{"compound": "Tb3Mn8In4", "space_group": "P63mc", "method": "DFT-PBE", "volume [Å³/atom]": 19.1}
{"compound": "Au2Ge", "space_group": "Fd-3m", "method": "PET-OMat-S (machine-learned potential)", "volume [Å³/atom]": 20.1}
{"compound": "ordered HgS0.5Te0.5", "space_group": "P3m1", "system": "-0.5% biaxial strain in the (0001) plane", "method": "DFT-PBEsol", "volume [Å³/atom]": 29.8}
{"compound": "SnCSi2O8", "space_group": "C2", "system": "at 4 GPa", "method": "SevenNet-l3i5 (machine-learned potential)", "volume [Å³/atom]": 11.6}
{"compound": "B20 PtAl", "system": "at 8 GPa", "method": "DFT-r2SCAN", "volume [Å³/atom]": 14.0}
{"compound": "AgCu", "space_group": "P3m1", "system": "-0.75% biaxial strain in the (11-20) plane", "method": "EAM (force field)", "volume [Å³/atom]": 14.5}
{"compound": "Sn3PbSe2Te2", "space_group": "I4/mmm", "system": "-1.5% biaxial strain in the (001) plane", "method": "PBE+SOC", "volume [Å³/atom]": 30.0}
{"compound": "hcp hafnium metal", "measured": "volume 22.38 Å³/atom (diffraction)", "method": "DFT-r2SCAN", "volume [Å³/atom]": 22.5}
{"compound": "Sn2Si7C", "space_group": "P1", "system": "-1.2% biaxial strain in the (001) plane", "method": "GFN1-xTB (tight binding)", "volume [Å³/atom]": 20.3}
{"compound": "ordered CdSe0.5Te0.5", "space_group": "R3m", "method": "PBE+D3(BJ)", "volume [Å³/atom]": 31.2}
{"compound": "Cr3MnGaAl", "space_group": "P4mm", "method": "PET-OMat-S (machine-learned potential)", "volume [Å³/atom]": 12.4}
{"compound": "ScAg2Mg", "space_group": "Fm-3m", "system": "-2.4% biaxial strain in the (110) plane", "method": "DFT-PBEsol", "volume [Å³/atom]": 17.8}